DFT results

r²SCANh predicts that K2Hg(NO3)4 (I-42m) has a computed band gap of 4.61 eV. DFT-HSE06 predicts that the thallium gold sulfide TlAuS$_{2}$ (P4/mbm, #127) has a computed band gap of 0.36 eV. DFT-HSE06 gives Mg(BrO3)2 (P-3) a computed band gap of 5.49 eV. DFT-HSE06 gives cesium dicyanamide (P1, #1) a computed band gap of 3.39 eV. DFT-PBE gives Hf4B2O11 (P1) a computed band gap of 4.09 eV. DFT-HSE06 gives the potassium magnesium copper carbide KMgCuC$_{4}$ (P4$_{2}$22, #93) a computed band gap of 1.80 eV. DFT-HSE06 gives LaMoN3 (Pna21) a computed band gap of 1.73 eV. r²SCANh predicts that the strontium lanthanum copper hydride SrLaCuH$_{6}$ (P3m1, #156) has a computed band gap of 1.51 eV. DFT-HSE06 predicts that Sr2CaMoO6 (P21/c) has a computed band gap of 3.79 eV. In experiments on Sr2CaMoO6 (P21/c), the band gap is 2.7 eV (powder, diffuse reflectance). DFT-HSE06 gives Be(OH)F (Ima2) a computed band gap of 7.59 eV. DFT-HSE06 gives the zinc hafnium nitride ZnHfN$_{2}$ (P3m1, #156) a computed band gap of 3.36 eV. r²SCANh gives the calcium lutetium hydride Ca$_{2}$LuH$_{7}$ (P3m1, #156) a computed band gap of 0.63 eV. DD-r²SCANH predicts that Li2NCl2 (I4/mmm) has a computed band gap of 7.81 eV. r²SCAN+U gives the yttrium copper titanium oxide Y$_{2}$CuTiO$_{6}$ (P2$_{1}$/c, #14) a computed band gap of 0.96 eV. r²SCAN+rVV10 gives Li5LaGe2 (R-3m) a computed band gap of 0.00 eV. DFT-r2SCAN predicts that intermetallic GdPt$_{2}$Pb (P6$_{3}$/mmc, #194) has a computed band gap of 0.00 eV.